Calculated properties

Compound & Space group & Case & Method & Remark & Result & experiment \\
\hline
Ag1 Al1 Pd2 & Fm3̄m, cubic & (331) face & r²SCAN & - & vacuum work function 4.4 eV & - \\
LaTiN2 & P4/nmm & - & r²SCAN & - & magnetic moment 0.0 μ_B/atom & - \\
O6 Sc3 Y1 & Ia3̄, cubic & substitutional chromium on the scandium site (Cr_Sc) & the study of a defect (r2SCAN, against HSE06's band edges) & - & formation energy of the defect with the Fermi level at mid-gap, under growth conditions that favour it 0.96 eV & - \\
C14 FeBe2 & P63/mmc & - & r2SCAN, at 300 K with vibrations & - & equilibrium volume at room temperature (r2SCAN + phonons) 8.77 Å³ per atom & volume 8.84 Å³/atom (diffraction) \\
Cu3 La3 Pd2 & Cmcm, orthorhombic & (001) face & r²SCAN & - & specific surface energy 1.0 J/m2 & - \\
Ni1 Os1 Sb4 & P2/m, monoclinic & - & r²SCAN & the magnetic order is undecided & max. atomic moment 0.38 μ_B; μ0M 0.00 T; magnitude of the spin polarization at the Fermi level 0.00 %; energy change from FM to the most stable non-FM ordering -1 meV per magnetic atom & - \\
Ag1 Ba8 Ga2 & C2/m, monoclinic & - & r2SCAN+rVV10 & the magnetic order is undecided & magnetic moment 0.0 μ_B/atom & - \\
Be1 Ir1 & Pm3̄m, cubic & - & RPBE & - & RPBE-calculated hydrogen adsorption energy ΔE_H* -0.53 eV & - \\
CrTiO3(OH) & Pmc21 & - & r2SCAN+U & - & shear elastic modulus 57 GPa; Young's modulus 150 GPa & - \\
Bi1 Nb1 O6 Ti1 & P1, triclinic & (11̄0) face & r²SCAN & - & specific surface energy 0.8 J/m2 & - \\
Rb1 Sn1 Te3 & P1̄, triclinic & - & r2SCAN+rVV10 & - & bulk modulus 15 GPa & - \\
Er2 In1 Ni2 & Cmmm, orthorhombic & - & r²SCAN & - & enthalpy of formation -0.6 eV per atom & - \\